Crystal & Symmetry & System & Theory & Remark & Result & measured \\
\hline
In2GaAl3As6 & P31m & - & HSE12s & - & calculated widest band gap in the vicinity of the Fermi level 1.694 eV; calculated energy of the lowest unoccupied state relative to the highest occupied state 1.694 eV & - \\
SrSeO$_{3}$ & Pnma, orthorhombic & - & DSH & - & calculated widest band gap in the vicinity of the Fermi level 6.988 eV; calculated energy of the lowest unoccupied state relative to the highest occupied state 6.988 eV & - \\
breathing pyrochlore CuGaCr$_{4}$S$_{8}$ & - & neutral missing Cr atom, 28-atom supercell & DFT-HSE06 & not the ground state & calculated widest band gap in the vicinity of the Fermi level 0.537 eV; calculated energy of the lowest unoccupied state relative to the highest occupied state 0.537 eV; net μ$_{spin}$ per cell 18 μ_B; maximum spin magnetic moment on a single atom 3.048 μ_B & - \\
BeZn$_{3}$Te$_{4}$ & P$\bar{4}$m2, tetragonal & P substituting for Te (next to 2 Be and 2 Zn), 1 out of 16 & DFT-HSE06 & - & calculated widest band gap in the vicinity of the Fermi level 2.570 eV; calculated energy of the lowest unoccupied state relative to the highest occupied state 0.000 eV & - \\
Ga₄TeSeS₂ & - & free-standing 2D crystal & DFT-HSE06 & - & calculated widest band gap in the vicinity of the Fermi level 2.437 eV; calculated energy of the lowest unoccupied state relative to the highest occupied state 2.437 eV & - \\
InGaB$_{2}$N$_{4}$ & I$\bar{4}$2m, tetragonal & neutral missing N atom, 32-atom supercell & DFT-HSE06 & doubtful: a hybrid seldom loses a moment, so this one has probably kept a false state from its start & calculated widest band gap in the vicinity of the Fermi level 2.242 eV; calculated energy of the lowest unoccupied state relative to the highest occupied state 0.000 eV; net μ$_{spin}$ per cell 0.000 μ_B; maximum spin magnetic moment on a single atom 0.000 μ_B & - \\
BiPO$_{4}$ & Cmcm, orthorhombic & - & DFT-HSE06 & - & calculated widest band gap in the vicinity of the Fermi level 5.229 eV; calculated energy of the lowest unoccupied state relative to the highest occupied state 5.229 eV & BiPO4 (P21/c): band gap 3.92 eV (powder, diffuse reflectance) \\
Na$_{2}$BiInSe$_{4}$ & P2/m, monoclinic & Pb substituting for Na (site 2 of 2), 12.5% Pb-doped & DFT-HSE06 & - & calculated widest band gap in the vicinity of the Fermi level 1.028 eV; calculated energy of the lowest unoccupied state relative to the highest occupied state 0.000 eV & - \\
MgCd$_{5}$Te$_{6}$ & P$\bar{4}$m2, tetragonal & neutral Mg-on-Cd antisite (site 1 of 3), 24-atom supercell & DFT-PBEsol & - & calculated widest band gap in the vicinity of the Fermi level 0.992 eV; calculated energy of the lowest unoccupied state relative to the highest occupied state 0.992 eV & - \\
Ga6P5Sb & P3m1 & In substituting for Ga (site 2 of 6), 1 in 24 & r2SCAN0 & - & calculated widest band gap in the vicinity of the Fermi level 1.227 eV; calculated energy of the lowest unoccupied state relative to the highest occupied state 1.227 eV & - \\
Mg2SnSiP4 & I-4 & - & PBEsol+D3(BJ) & - & calculated widest band gap in the vicinity of the Fermi level 1.634 eV; calculated energy of the lowest unoccupied state relative to the highest occupied state 1.634 eV & - \\
Mg$_{5}$ZnO$_{6}$ & P$\bar{3}$m1, trigonal & neutral missing O atom (site 1 of 3), 48-atom supercell & DFT-PBEsol & - & calculated widest band gap in the vicinity of the Fermi level 1.368 eV; calculated energy of the lowest unoccupied state relative to the highest occupied state 0.972 eV & - \\
InGa$_{2}$AlP$_{4}$ & Pmm2, orthorhombic & Zn substituting for In, 1 out of 4 & DFT-HSE06 & - & calculated widest band gap in the vicinity of the Fermi level 2.031 eV; calculated energy of the lowest unoccupied state relative to the highest occupied state 0.000 eV & - \\
MgZn$_{6}$O$_{7}$ & Cm, monoclinic & - & DFT-HSE06 & - & calculated widest band gap in the vicinity of the Fermi level 2.674 eV; calculated energy of the lowest unoccupied state relative to the highest occupied state 2.674 eV & - \\
LiTl$_{2}$GaF$_{6}$ & P$\bar{3}$m1, trigonal & - & MN12-SX & - & calculated widest band gap in the vicinity of the Fermi level 5.971 eV; calculated energy of the lowest unoccupied state relative to the highest occupied state 5.971 eV & - \\
LiNbO3-type ZnGeO3 & R3c & Se substituting for Zn, 1 in 8 & DFT-HSE06 & - & calculated widest band gap in the vicinity of the Fermi level 1.936 eV; calculated energy of the lowest unoccupied state relative to the highest occupied state 1.306 eV & - \\